{"formula": "Pb₃ZnS₄", "sg": "Pmn2₁", "xc": "DFT-HSE06", "volume [Å³ per atom]": 26}
{"formula": "Nb₂WMo₄", "sg": "Fmm2", "case": "under uniaxial strain of +1.2% in the [010] direction", "xc": "PET-OMAD-S (machine-learned potential)", "volume [Å³ per atom]": 16}
{"formula": "W₆Mo₃Cr₃C₇N₅", "sg": "P1", "case": "+1% (001) biaxial strain", "xc": "DFT-PBEsol", "volume [Å³ per atom]": 10}
{"formula": "C₄H₂₀B₄Cl₂N₂O₆", "sg": "P-1", "xc": "rVV10", "volume [Å³ per atom]": 9}
{"formula": "Ag₆In₂SnSb", "sg": "P-6m2", "xc": "DFT-r2SCAN", "volume [Å³ per atom]": 22}
{"formula": "cubic perovskite lithium metatantalate", "experiment": "LiTaO3 (R3c): volume = 10.56 Å³/atom (diffraction)", "xc": "DFT-HSE06", "volume [Å³ per atom]": 12}
{"formula": "BaAu₂F₁₂", "sg": "P-4m2", "xc": "r²SCAN+D3(BJ)", "volume [Å³ per atom]": 17}
{"formula": "TaMoCN", "sg": "P3m1", "case": "ordered P3m1 structure with 6% unlike-atom pairs", "xc": "PET-MAD-S 1.6 (machine-learned potential)", "volume [Å³ per atom]": 11}
{"formula": "A15 Nb₃Au", "experiment": "volume = 17.73 Å³/atom (diffraction)", "xc": "DFT-r2SCAN", "volume [Å³ per atom]": 18}
{"formula": "Ru₃Al₂B₂", "sg": "Cmmm", "xc": "DFT-r2SCAN", "volume [Å³ per atom]": 11}
{"formula": "Sr₆SbP₅", "sg": "P31m", "xc": "PET-OMat-S (machine-learned potential)", "volume [Å³ per atom]": 30}
{"formula": "NbW₂Mo₈", "sg": "C2/m", "case": "-2.4% (010) biaxial strain", "xc": "HSE03", "volume [Å³ per atom]": 15}
{"formula": "ZrNb2VN4", "sg": "P2/m", "case": "no spin", "xc": "DFT-r2SCAN", "volume [Å³ per atom]": 11}
{"formula": "PbGe₁₄Si", "sg": "P3m1", "case": "2 GPa", "xc": "MACE-MPA-0 (machine-learned potential)", "volume [Å³ per atom]": 24}
{"formula": "Ni₂AgCu₂Al₅", "sg": "C2/m", "case": "-2.4% (010) biaxial strain", "xc": "EAM (force field)", "remark": "doubtful: it relaxed to a cell whose proportions differ from the given one's by over 8%", "volume [Å³ per atom]": 16}
{"formula": "NaCuCdS₂", "sg": "P3m1", "case": "1.5 GPa", "xc": "PET-MAD-S 1.6 (machine-learned potential)", "volume [Å³ per atom]": 19}
{"formula": "K₃TaSeTe₃", "sg": "R3m", "xc": "SevenNet-0 (machine-learned potential)", "volume [Å³ per atom]": 38}
{"formula": "Hg₇S₂Te₅", "sg": "R3m", "case": "1.5 GPa", "xc": "Stillinger-Weber (force field)", "volume [Å³ per atom]": 30}
{"formula": "Mn₅Ni", "sg": "P-62m", "xc": "OFR2", "volume [Å³ per atom]": 10}
{"formula": "SrAg₄", "sg": "I4/mmm", "xc": "DFT-PBEsol", "volume [Å³ per atom]": 22}
{"formula": "Cs₂TlCl₅", "sg": "I4mm", "case": "under uniaxial strain of -1.5% in the [110] direction", "experiment": "unstrained Cs2TlCl5 (Pnma): volume = 32.49 Å³/atom (diffraction)", "xc": "LAK", "volume [Å³ per atom]": 36}
{"formula": "ScNiC2", "sg": "P4/nmm", "xc": "rev-vdW-DF2", "volume [Å³ per atom]": 10}
{"formula": "lithium pertechnetate", "sg": "Cmcm", "xc": "DFT-r2SCAN", "volume [Å³ per atom]": 13}
{"formula": "YZr₂Ge₄", "sg": "Immm", "xc": "DFT-r2SCAN", "volume [Å³ per atom]": 20}
{"formula": "MoCo5Pt6", "sg": "Immm", "case": "at 2 GPa", "xc": "EAM (force field)", "volume [Å³ per atom]": 13}
{"formula": "MnFe₈Ni₃", "sg": "Pmmm", "case": "5 GPa", "xc": "DFT-r2SCAN", "volume [Å³ per atom]": 11}
{"formula": "Sc₄PdPt₂Ga", "sg": "R-3m", "xc": "r²SCAN-L", "volume [Å³ per atom]": 18}
{"formula": "SrLaCuS₃", "sg": "Cmcm", "xc": "DFT-PBEsol", "volume [Å³ per atom]": 23}
{"formula": "dicobalt boride", "sg": "I4/mcm", "experiment": "volume = 8.85 Å³/atom (diffraction)", "xc": "DFT-HSE06", "remark": "doubtful", "volume [Å³ per atom]": 9}
{"formula": "W₃CrO₁₂", "sg": "Cm", "case": "10 GPa", "xc": "DFT-PBEsol", "volume [Å³ per atom]": 13}
{"formula": "trichromium dicarbide", "sg": "Cmcm", "case": "+2% (001) biaxial strain", "experiment": "unstrained Cr3C2 (Pnma): volume = 8.98 Å³/atom (diffraction)", "xc": "DFT-PBEsol", "volume [Å³ per atom]": 9}
{"formula": "TiNi₄Ag", "sg": "F-43m", "case": "10 GPa", "xc": "CHGNet 0.3.0 (machine-learned potential)", "volume [Å³ per atom]": 12}